Simulation summary

- LaF₃ (lanthanum fluoride) in Pnma, -0.5% strain applied along the [100] axis: PBEsol calculated lowest direct bandgap 6.241 eV [measured: unstrained LaF3 (P-3c1): band gap 11.2 eV (at an unstated temperature)]
- Na6LiCuS4 in C2/m: revPBE calculated lowest direct bandgap 2.578 eV
- Zn₂Cd₂S₃Se in P3m1: GLLB-SC calculated lowest direct bandgap 2.147 eV
- SnTiSr₂O₆ in P4/mmm: LAK calculated lowest direct bandgap 2.876 eV
- luzonite Ga3AlAs4 in P-43m: WC calculated lowest direct bandgap 0.744 eV [measured: Ga0.75Al0.25As (alloy, F-43m): band gap 1.81 eV (film, 300 K, direct, reflectivity)]
- PtZrS₄ in P2/m, +1.5% equibiaxial strain in (100): r²SCAN+D3(BJ) calculated lowest direct bandgap 1.134 eV
- Ga₃PAs₂ in P3m1: PBE0@PBE calculated lowest direct bandgap 2.321 eV
- GaInTe₂ in R3m: HSE06@PBE calculated lowest direct bandgap 0.585 eV
- CdMgSe₂ in P6₃mc, in the MgZnSe₂ lattice: HSE06@PBE calculated lowest direct bandgap 2.416 eV
- Mg₂CaSb₂ in P3̄m1, (0001) biaxial strain, ε_∥ = +1.5%, ε_⊥ = 0: HSE06@PBE calculated lowest direct bandgap 1.750 eV
- SnGeSi6 in R3m: PBE calculated lowest direct bandgap 0.261 eV
- HfCd₂GeO₆ in R3: LDA calculated lowest direct bandgap 2.265 eV
- Ca₂PbF₆ in P3̄m1: HSE03 calculated lowest direct bandgap 6.082 eV
- Al₂BiYO₆ in R32: HSE06@PBE calculated lowest direct bandgap 3.824 eV
- SrTiO2Se in Pmm2, at 2.5 GPa: PBE calculated lowest direct bandgap 1.163 eV
- Zn₅S₃Se₂ in R3m, applied [112̄0]–[11̄00] shear of +1.5%: LDA calculated lowest direct bandgap 1.482 eV
- GaAl₃O₆ in R3: HSE06@PBE calculated lowest direct bandgap 6.706 eV [measured: GaAl3O6 (alloy, R-3c): band gap 7.88 eV (film, XPS energy-loss onset)]
- TiZrHfPb₃O₉ in P3m1, (0001) biaxial strain, ε_∥ = +2%, ε_⊥ = 0: PBEsol calculated lowest direct bandgap 2.737 eV
- Al₄InSb₅ in Cm, in the InGa₄Sb₅ lattice: r2SCAN calculated lowest direct bandgap 1.622 eV
- SnSiC2 in P-4m2, +0.5% biaxial strain in the (100) plane: WC calculated lowest direct bandgap 1.964 eV
- Cu2AlGaO4 in P-3m1: PBE0 calculated lowest direct bandgap 4.541 eV
- Y2HfGeO7 in Cm, +1.6% uniaxial strain along [010], other dimensions held: HSE06@PBE calculated lowest direct bandgap 6.062 eV
- scheelite-type hafnium silicate in I4₁/a: HSE06@PBE calculated lowest direct bandgap 7.080 eV
- 3R-tungsten diselenide, at 3 gigapascals: PBE+D3(BJ) calculated lowest direct bandgap 1.766 eV [measured: WSe2 (P63/mmc) at ambient pressure: smallest direct gap 1.62 eV (spectroscopic ellipsometry)]